| Crystal | Space group | System | Functional | Remark | Result | expt. |
|---|---|---|---|---|---|---|
| TiCr2Ge6 | C222 | - | DFT (PBE) | - | V/N 15 Å³ per atom | - |
| bismuthinite (bismuth trisulfide) | - | -1.2% equibiaxial strain in (001) | PET-OMat-S+D3(BJ) (machine-learned potential) | - | V/N 24 Å³ per atom | unstrained Bi2S3 (Pnma): volume = 25.36 Å³/atom (diffraction) |
| SnSSe | Cm | - | DFT-LDA | - | calculated lowest direct band-gap energy E_dir 0.635 eV | - |
| ordered NbS1.5Se0.5 | P-6m2 | P-6m2 atomic arrangement with 15% mixed pairs | PBE+D3(BJ) | - | V/N 19 Å³ per atom | - |
| CaCdZn10 | P6/mmm | +3.6% uniaxial strain along [11-20], other dimensions held | DFT (PBE) | - | DOS near E_F (about ±0.4 eV) 0.374 states/eV per atom; uniaxial tensile stress (negative in compression) 1.926 GPa | - |
| lanthanum chromium oxide | Pnma | ferromagnetic | DFT (PBE) | - | net spin moment 0.6 μ_B/atom | - |
| LiInCl2 | P4/mmm | at the lattice parameters of LiAgCl2 | hybrid DFT (HSE06) | - | calculated lowest direct band-gap energy E_dir 3.138 eV | - |
| Al3As2Sb | P3m1 | +1.5% biaxial strain parallel to (10-10), zero out-of-plane strain | PET-OMat-S (machine-learned potential) | without LO-TO splitting | highest phonon wavenumber at q = 0 (without LO–TO splitting) 341 cm-1 | - |
| SnWO5 | I4mm | - | DFT (PBE) | - | crystal density 4.746 g/cm^3; average nearest-neighbor distance ⟨d_NN⟩ 1.872 Å; a 5.342 Å; lattice parameter c 9.378 Å; average distance from the Sn site to its 5 nearest neighbors 2.006 Å | - |
| manganese monosulfide | P63/mmc | under 15 GPa pressure | DFT (PBEsol) | - | net spin moment 0.0 μ_B/atom | - |
| HfSiC2 | R3m | - | SevenNet-l3i5 (machine-learned potential) | doubtful: the cell is unstable against strain in DFT | VRH shear modulus G 59.91 GPa; Young's modulus E in the Hill approximation 160.4 GPa; single-crystal elastic constant C11 282.4 GPa; single-crystal elastic constant C12 116.7 GPa; single-crystal elastic constant C13 98.23 GPa; single-crystal elastic constant C33 305.4 GPa | - |
| hexagonal close-packed metallic lithium | - | - | DFT (PBE) | - | (ρλ)_c 9.533 10⁻¹⁶ Ω m² | - |